Computed values

We ran DFT-LDA on an isolated sheet of AlScO₃ (P3m1, no. 156) (thickness 1 layer) and found that its computed direct gap E_g,dir is 2.267 eV.
When the (100) surface of GaPO4 (I-4) (10.0 Å film) is calculated with HSE06@PBE, the computed direct gap E_g,dir is 4.977 eV. When bulk GaPO4 (P3121) is measured, the band gap is 7.1 eV.
We ran DFT-LDA on the Hg₂PBr(11-20) surface (R3m, no. 160) (thickness t = 4.3 Å) and found that its computed direct gap E_g,dir is 2.652 eV.
We ran GGA-PBEsol on the half-Heusler YPtSb(110) surface (thickness t = 4.6 Å) and found that its computed direct gap E_g,dir is 0.175 eV. Measurements on bulk YPtSb (F-43m) find a band gap of 0.16 eV (high-temperature resistivity).
When the ordered Ga₀.₆Al₀.₄As(11-20) surface (R3m, no. 160) (thickness t = 8.1 Å) is calculated with vdW-DF-C09, the computed direct gap E_g,dir is 1.415 eV. Measurements on Ga0.6Al0.4As (alloy, F-43m) find a band gap of 1.92 eV (film, 296 K, band-edge photoluminescence peak energy, composition by AES).
We ran LDA (VWN) on an isolated sheet of InTe (P6₃/mmc, no. 194) (thickness 1 layer) and found that its computed direct gap E_g,dir is 1.526 eV. In experiments on InTe (P63/mmc), the band gap is 2.1 eV (film, 1 layer, scanning tunnelling spectroscopy).
When Bi₂OS₂ (P4/nmm, no. 129) is calculated with optB86b-vdW, the computed direct gap E_g,dir is 0.884 eV. When Bi2OS2 (P4/nmm) is measured, the band gap is 0.99 eV (tetragonal layered, CeOBiS2 type, powder, diffuse reflectance).
When the ordered AlP₀.₅As₀.₅(11-20) surface (R3m, no. 160) (thickness t = 9.9 Å) is calculated with DFT-LDA, the computed direct gap E_g,dir is 1.136 eV.
We ran WC on the zincblende Si₀.₅Ge₀.₅(110) surface (F-43m, no. 216) (21.8-Å-thick slab passivated with hydrogen) and found that its computed direct gap E_g,dir is 0.818 eV.
When the ordered Cd₀.₂Zn₀.₈Se(11-20) surface (R3m, no. 160) (thickness t = 8.1 Å) is calculated with SCAN, the computed direct gap E_g,dir is 2.179 eV. As measured, Cd0.2Zn0.8Se (alloy, zincblende, F-43m) has a band gap of 2.37 eV (film, 300 K, spectroscopic ellipsometry).
We ran GGA-PBE on the β-NaAlO₂(010) surface (thickness t = 3.5 Å) and found that its computed direct gap E_g,dir is 2.595 eV.
When the ordered CdS₀.₇₅Se₀.₂₅(010) surface (Cm, no. 8) (thickness t = 8.5 Å) is calculated with PBE0@PBE, the computed direct gap E_g,dir is 3.290 eV.